Formula & Space group & Case & expt. & Method & Remark & λ$_e$-ph & Electron mean free path at room temperature [nm] \\
\hline
rock-salt ZrN & Fm$\bar{3}$m, no. 225 & - & electron–phonon coupling constant 0.627 (by McMillan's formula from the critical temperature) & PBEsol & - & 0.694 & 6.085 \\
Rb & Im-3m & at 1.5 GPa & - & PBEsol & - & 0.073 & 45.19 \\
MgCu2-type HfMo$_2$ & - & - & - & r²SCAN & - & 0.279 & 10.72 \\
L12 Ni$_3$Ge & Pm$\bar{3}$m, no. 221 & - & - & PBEsol & doubtful & 0.102 & 12.20 \\